* Sn3Se5Te (R3, #146): N12 hole mass (harmonic mean over directions) 0.743 m_e
* In2NbVO8 (P2), on the lattice of In2TaNbO8: WC calculated smallest direct gap 2.147 eV
* Ru8Ni (I4/mmm, #139): r²SCAN density of states within about 0.2 eV of the Fermi level 1.007 states/eV per atom
* FeCo2Ni (I-4m2, #119): LDA formation energy 0.00 eV/atom
* NbRuCoAl9 (R3, #146): PET-OMat-S (machine-learned potential) volume 15.1 Å³/atom
* RbZnCrF6 (P312, #149): GGA-PBEsol elastic constant C44 14.34 GPa, largest spin moment on one atom 2.803 μB, Poisson's ratio (Hill average) 0.324, longitudinal speed of sound in a polycrystal 4.050 km/s, transverse speed of sound in a polycrystal 2.068 km/s, elastic Debye temperature 272.5 K
* Li2CaPbCl6 (R3, #146), ε_[0001] = -1.5%, uniaxial: r²SCAN energy relative to the unstrained cell 0.536 meV/atom, uniaxial stress, positive in tension -0.377 GPa
* W3VO8 (Pm), on the lattice of Ti3VO8: r²SCAN density of states within about 0.4 eV of the Fermi level 0.385 states/eV per atom, spin polarisation near the Fermi level 12.27 %, largest spin moment on one atom 1.664 μB
* C6H8N3O5Re (P-1, #2), at 2 GPa: r2SCAN+rVV10 calculated smallest direct gap 3.437 eV
* Ta4RuCo7 (P2/m, #10), +2.4% equibiaxial strain in (001): GGA-PBEsol (remark: doubtful) energy relative to the unstrained cell 17.23 meV/atom
* TaTiCo2 (P21/m, #11): MACE-MPA-0 (machine-learned potential) shear modulus (Hill average) 50.18 GPa, Young's modulus (Hill average) 137.7 GPa, Poisson's ratio (Hill average) 0.372, longitudinal speed of sound in a polycrystal 4.854 km/s, transverse speed of sound in a polycrystal 2.192 km/s, elastic Debye temperature 307.0 K
* Ta2VO6 (P42/mnm, #136): HSE (remark: not the ground state) formation energy -2.90 eV/atom
* C8H6F3NO (P-1), at 1.5 GPa: r2SCAN+D3(BJ) (remark: without LO-TO splitting) highest zone-center phonon frequency 3465 cm-1
* Ta4Co7Ag (R-3m, #166), ε_[1-100] = -2%, uniaxial: MACE-MPA-0 (machine-learned potential) energy relative to the unstrained cell 3.835 meV/atom, uniaxial stress, positive in tension -4.608 GPa
* α-SnSe: vdW-DF2 hole mass (harmonic mean over directions) 0.350 m_e; vs expt.: hole mass = 0.2 m_e (orthorhombic Pnma (layered, black-phosphorus-like), Shubnikov-de Haas oscillations)
* AuScSe2 (P3m1, #156): HSE (remark: doubtful: it includes the strain energy of another functional's geometry) formation energy -1.10 eV/atom
* C4H2N10O7 (Pc, #7), at 1.5 GPa: rVV10 calculated smallest direct gap 2.120 eV
* ZrNbNi2Si4 (P4mm): r²SCAN density of states within about 0.2 eV of the Fermi level 0.684 states/eV per atom
* Ru4IrCo (P3m1, #156), ε_[11-20] = -1.6%, uniaxial: LDA net magnetic moment 0.18 μB/atom
* CO2-III (Cmce), at 2 GPa: TASK hole mass (harmonic mean over directions) 2.799 m_e
* Cs2HgF6 (Fm-3m): GGA-PBEsol volume 20.6 Å³/atom
* HgBrI (Cmc21, #36), at 1 GPa: HSE06+D3 lattice constant a 4.515 Å, lattice constant b 7.248 Å, lattice constant c 12.89 Å, density 6.416 g/cm³, mean distance to the nearest neighbour 2.535 Å, shortest distance from I to its first shell of neighbours 2.633 Å
* ordered ZrSe1.6Te0.4 (P3m1, #156): HSE density of states within about 0.4 eV of the Fermi level 0.143 states/eV per atom
* Mg2Zr2PdPtIn2 (P-4m2, #115): r²SCAN volume 19.2 Å³/atom
* Mo4Cr3WMn4Al4 (P-43m): GGA-PBEsol net magnetic moment 0.49 μB/atom
* Pb5HgS6 (C2/m, #12), -0.8% equibiaxial strain in (001): GGA-PBEsol energy relative to the unstrained cell 0.800 meV/atom, mean in-plane stress, positive in tension -0.587 GPa
* In4AlN3As2 (Cm, #8), ε_[010] = +2%, uniaxial: r²SCAN volume 18.6 Å³/atom
* TaVPt8 (Cmmm, #65), fixed ZrTaPt8 cell: HSE calculated band gap 0.00 eV
* Ir3Ge (Fm-3m, #225): SevenNet-l3i5 (machine-learned potential) volume 14.8 Å³/atom
* TiWNi2Si2 (P21/m, #11), at 5 GPa: LAK density of states within about 0.4 eV of the Fermi level 0.571 states/eV per atom
* C8H12 (C2/c, #15), at 4 GPa: r2SCAN+D3(BJ) hole mass (harmonic mean over directions) 4.209 m_e
* LiAg2SbSe4 (P-42m, #111): GGA-PBEsol lowest optical phonon at the zone centre (negative if imaginary) 12.38 cm⁻¹